Simulation summary

FeOF (Pmn2_1) by DFT (PBEsol) -> magnetic moment 0.00 μB per atom
zinc-blende BP (F-43m), -1.5% biaxial strain in the (111) plane by DFT (PBEsol) -> lattice constant a 4.481 Å, density 3.085 g/cm³, mean distance to the nearest neighbour 1.935 Å, shortest distance from B to its first shell of neighbours 1.935 Å, longest distance from B to its first shell of neighbours 1.955 Å, strain normal to the (111) plane 0.324 %; vs experiment: unstrained BP (cubic, F-43m): a = 4.54 Å, density 2.97 g/cm³ (theoretical density)
CuNb (Pm-3m) by DFT (PBEsol) -> formation energy 0.19 eV per atom
Ga2SbAs (P-4m2) by DFT (LDA) (remark: doubtful: the gap is so narrow that the bands may be crossed or inverted) -> theoretical smallest direct gap 0.071 eV; vs experiment: GaAs0.5Sb0.5 (alloy, F-43m): band gap 0.81 eV
GeSiO4 (P2_1), +0.5% uniaxial deformation along [100] by DFT (PBEsol) -> energy relative to the unstrained cell 0.023 meV/atom, uniaxial stress, positive in tension 0.238 GPa
Ga3AlO6 (R3), +0.8% biaxial strain in the (0001) plane by r2SCAN+D4 -> electron effective mass 0.29 electron masses
InAlO3, sheet, lattice fixed to that of GaAlO3 by PBEsol+SOC (remark: doubtful) -> ionization energy 8.51 eV
Zr6CN5 (P-3m1) by LAK (remark: doubtful: it includes the strain energy of another functional's geometry) -> formation energy -1.71 eV per atom
Ce3Ga (Pm-3m) by DFT (LDA) -> density of states within about 0.2 eV of the Fermi level 3.048 states/eV per atom, mean Fermi velocity 1.476 10⁵ m/s
TaNbP2 (Pmm2), -1.5% biaxial strain in the (010) plane, other dimensions held by DFT (PBEsol) -> density of states within about 0.2 eV of the Fermi level 0.105 states/eV per atom, energy relative to the unstrained cell 10.92 meV/atom, mean in-plane stress, positive in tension -7.487 GPa
Sn3N4 (P31c) by PET-OMAD-S (machine-learned potential) -> lowest optical phonon at the zone centre (negative if imaginary) 60.43 cm⁻¹
TiCo2Mn (Fm-3m) by DFT (PBEsol) -> mean Fermi velocity 2.892 10⁵ m/s, largest spin moment on one atom 2.833 μB
Sc2MnSe4 (Fd-3m) by PET-OMat-S (machine-learned potential) -> volume 24.8 Å³ per atom
Ga5P3As2 (R3m) by DFT (r2SCAN) -> theoretical band gap 1.26 eV; vs experiment: GaAs0.4P0.6 (alloy, F-43m): band gap 2.1 eV (300 K)
stishovite (SiO2) (P4_2/mnm) by DFT (LDA) -> bulk modulus 313 GPa; vs experiment: bulk modulus 298 GPa (stishovite, isothermal, Birch-Murnaghan fit with K' = 0.7, static compression X-ray diffraction)
HfZr2O6 (I4/mmm), under 6 GPa by DFT (PBEsol) (remark: doubtful) -> hole mass (harmonic mean over directions) 0.702 m_e